First-principles data

monoclinic Sn3S2Se (space group #10) was studied in DFT (PBEsol), where its mass per unit volume equals 5.648 g/cm^3, its ⟨dNN⟩ equals 2.885 angstrom, its lattice parameter along the a axis equals 7.106 angstrom, its b-axis length equals 4.107 angstrom, its cell parameter along the c axis equals 10.06 angstrom and its angle β between the conventional lattice vectors a and c equals 90.02 °.

Within DFT (PBEsol), cubic intermetallic YHg (space group #221) is found to have a mass per unit volume of 9.753 g/cm^3, a ⟨dNN⟩ of 3.175 angstrom, a lattice parameter along the a axis of 3.667 angstrom and an average nearest-neighbor distance at the 8-coordinate Hg site of 3.175 angstrom. Experimentally, it has a = 3.682 Å (diffraction).

Within DFT (PBE), CdTe (space group P63/mmc) is found to have a mass per unit volume of 6.845 g/cm^3, a ⟨dNN⟩ of 3.076 angstrom, a lattice parameter along the a axis of 4.336 angstrom, a cell parameter along the c axis of 7.152 angstrom and an average nearest-neighbor distance at the 8-coordinate Cd site of 3.201 angstrom. Experiment gives CdTe (F-43m) a density of 5.86 g/cm³ (300 K).

TaAl5 (space group P6322) was studied in r2SCAN meta-GGA, where its mass per unit volume equals 5.494 g/cm^3, its ⟨dNN⟩ equals 2.776 angstrom, its lattice parameter along the a axis equals 4.971 angstrom, its cell parameter along the c axis equals 8.921 angstrom and its average nearest-neighbor distance at the 12-coordinate Ta site equals 2.822 angstrom.

CoNi2Si6 (space group Cmcm) was studied in DFT-LDA, where its mass per unit volume equals 5.082 g/cm^3, its ⟨dNN⟩ equals 2.289 angstrom, its lattice parameter along the a axis equals 5.316 angstrom, its b-axis length equals 15.96 angstrom and its cell parameter along the c axis equals 5.312 angstrom.

trigonal gold gallium sulfide (AuGaS2) (space group #156) was studied in DFT (PBEsol) (remark: doubtful), where its mass per unit volume equals 6.366 g/cm^3, its ⟨dNN⟩ equals 2.306 angstrom, its lattice parameter along the a axis equals 3.892 angstrom and its average nearest-neighbor distance at the 4-coordinate Ga site equals 2.384 angstrom.

Within DFT (PBE), tetragonal strontium ruthenium zirconium oxide (Sr2RuZrO6) (space group #123) is found to have a mass per unit volume of 5.679 g/cm^3, a ⟨dNN⟩ of 2.176 angstrom, a lattice parameter along the a axis of 4.083 angstrom, a cell parameter along the c axis of 8.132 angstrom and an average nearest-neighbor distance at the 6-coordinate Zr site of 2.058 angstrom.

tetragonal intermetallic Co6CuAl (space group #123) was studied in DFT (PBEsol), where its mass per unit volume equals 8.509 g/cm^3, its ⟨dNN⟩ equals 2.461 angstrom, its lattice parameter along the a axis equals 3.496 angstrom, its cell parameter along the c axis equals 7.090 angstrom and its average nearest-neighbor distance at the 12-coordinate Co site equals 2.484 angstrom.